| Crystal | Symmetry | System | Theory | Remark | Atomic volume [Å^3/atom] | experiment |
|---|---|---|---|---|---|---|
| CsLiHgF6 | P3m1 | - | DFT (r2SCAN) | doubtful: two programs disagree under PBEsol | 20 | - |
| Au₄GeMg₂Zr | P4/mmm | - | hybrid DFT (HSE06) | - | 18 | - |
| Mg₃S₅Se₂Zn₄ | R3m | - | DFT (r2SCAN) | - | 22 | - |
| CuNiPdSn₂ | P3m1 | - | optB86b-vdW | - | 17 | - |
| HfTi₂ | P6/mmm | - | vdW-DF3-opt2 | - | 18 | - |
| NaTe | R3m | - | DFT-PBEsol | - | 31 | - |
| Au₃Bi₂Sn | Fmmm | - | MACE-MPA-0 (machine-learned potential) | - | 26 | - |
| Ge₃PbTi₈ | Imm2 | P = 7.5 GPa | DFT-PBEsol | - | 15 | - |
| Ge₂S₃SbScSe₂ | Cm | - | DFT-PBEsol | - | 23 | - |
| tetragonal tin monophosphide | - | - | DFT (r2SCAN) | - | 22 | - |
| strontium orthostannate | Cmce | - | MACE-MPA-0+D3(BJ) (machine-learned potential) | - | 15 | - |
| Pd₅Rh | P4/mmm | under biaxial strain of -3% in the (100) plane | PET-OMat-S (machine-learned potential) | - | 15 | - |
| Pt₅Se₆Te₄ | P3m1 | P = 2 GPa | BEEF-vdW | - | 23 | - |
| PtNiGe2Si2 | R-3m | +2.4% uniaxial strain along [0001] | hybrid DFT (HSE06) | - | 16 | - |
| LaC2 | Fmmm | - | MACE-MPA-0 (machine-learned potential) | - | 17 | LaC2 (I4/mmm): volume = 16.95 Å³/atom (diffraction) |
| IrPt₁₀Rh | I4/mmm | under biaxial strain of -1.5% in the (001) plane | DFT (r2SCAN) | - | 15 | - |
| L12 TaIr3 | Pm-3m | at 8 GPa | DFT (LDA) | - | 14 | TaIr3 (Pm-3m) at ambient pressure: volume = 14.67 Å³/atom (diffraction) |
| molybdenum diphosphide | C2/m | - | DFT-PBEsol | - | 14 | - |
| BrClH₂O₂Pb₂ | P3m1 | - | hybrid DFT (HSE06) | - | 20 | - |
| AlGaP₂ | P3m1 | +2% axial strain in the [112̄0] direction | DFT (LDA) | - | 20 | - |
| LiCd2InTe4 | I-42m | - | N12 | - | 34 | - |
| cesium hexachloropalladate(IV) | Fm3̄m | - | MACE-MPA-0 (machine-learned potential) | - | 34 | - |
| GaInLi₂Se₄ | I4̄ | +1% axial strain in the [001] direction | DFT-PBEsol | - | 24 | - |
| HfOs₄Pt | F4̄3m | - | DFT-PBEsol | - | 16 | - |
| STO | R3c | - | DFT-PBEsol | - | 12 | SrTiO3 (Pm-3m): volume = 11.91 Å³/atom (diffraction) |
| Mo2Si3C5 | R3m | - | DFT (r2SCAN) | - | 11 | - |
| TiV2SiC4 | P3m1 | - | DFT (r2SCAN) | - | 12 | - |
| Pb₄S₃Se₂Zn | R3m | - | DFT-PBEsol | - | 25 | - |
| CoGeMoRh₅ | Pmmm | - | DFT-PBEsol | - | 13 | - |
| Ge₆S₅Se | C2/m | - | DFT (LDA) | - | 19 | - |
| BeZn3S3Te | P3m1 | - | PET-MAD-S 1.6 (machine-learned potential) | - | 20 | - |
| MnP-type NiSi | Pnma | +1.5% uniaxial strain along [010] | SOGGA | - | 12 | unstrained NiSi (Pnma): volume = 12.10 Å³/atom (diffraction) |